DFT results

PET-OMat-S (machine-learned potential) gives Co2NiIn in I4/mmm a volume of 13 Å^3/atom.
GGA-PBE predicts that VWN2 in Imm2 (+2.4% uniaxial strain along [001], other dimensions held) has a density of states N(E) averaged over approximately EF ± 0.2 eV of 0.551 states/eV per atom, an average band velocity magnitude at EF of 3.636 10⁵ m/s, a total energy per atom referenced to zero strain of 10.43 meV atom⁻¹ and a σ (uniaxial, tension positive) of 14.44 GPa.
r²SCAN gives a two-dimensional (2D) nanosheet of WNbS4 a vacuum work function of 6.0 eV.
SevenNet-0 (machine-learned potential) predicts that rhombohedral FeLa2NaO6 in R-3 ((11-20)-plane biaxial strain: +2%) has a total energy per atom referenced to zero strain of 1.455 meV atom⁻¹ and a direction-averaged in-plane stress σip (positive for tension) of 1.363 GPa.
PBE0@PBE gives rhombohedral Al2GaInS6 in R3 a calculated bandgap energy of 3.3 eV.
GGA-PBE predicts that HfMnSi in Pnma has a density of states N(E) averaged over approximately EF ± 0.4 eV of 0.671 states/eV per atom, a spin polarization around the Fermi energy of 16.07 % and a maximum atom-resolved spin moment of 1.832 μB.
GGA-PBEsol gives tetragonal PbTl4Te3 in I4/mcm (+2.25% biaxial strain parallel to (001), zero out-of-plane strain) a total energy per atom referenced to zero strain of 6.255 meV atom⁻¹ and a direction-averaged in-plane stress σip (positive for tension) of 1.590 GPa.
GGA-PBE gives monoclinic Al4Ti8CN3 in P2/m (+3% biaxial strain parallel to (001), zero out-of-plane strain) a total energy per atom referenced to zero strain of 24.67 meV atom⁻¹ and a direction-averaged in-plane stress σip (positive for tension) of 9.366 GPa.
WC predicts that zinc-blende SiSn has a volume of 27 Å^3/atom.
GGA-PBEsol gives rhombohedral SnZnO3 in R32 (pressurized to 5 GPa) a direction-averaged hole mass mh (harmonic mean) of 1.629 m0.
optB88-vdW gives orthorhombic SnGeSi2O8 in Cmmm ((001)-plane biaxial strain: +0.8%) a direction-averaged hole mass mh (harmonic mean) of 1.440 m0.
PET-MAD-S 1.6 (machine-learned potential) predicts that Rb4PtPdC4 in P-3m1 (+3% biaxial strain in the (0001) plane) has a total energy per atom referenced to zero strain of 8.438 meV atom⁻¹ and a direction-averaged in-plane stress σip (positive for tension) of 1.578 GPa.
HSE06@PBE predicts that trigonal AlB2P2Sb in P3m1 (pressurized to 5 GPa) has a calculated smallest direct gap of 1.421 eV.
GGA-PBE predicts that TaCo3 in Pm-3m (on the lattice of FeCo3) has a calculated bandgap energy of 0.0 eV.
GGA-PBEsol predicts that rhombohedral CdPdMn2Sb2 in R3m (cell parameters taken from Mn2NiCdSb2) has a magnetic moment per atom of 1.2 μB/atom.
HSE06@PBE predicts that Lu2CdS4 in Fd-3m has a calculated smallest direct gap of 2.088 eV. Experiment gives Lu2CdS4 (Fd-3m) a band gap of 2.5 eV (powder, 300 K, optical).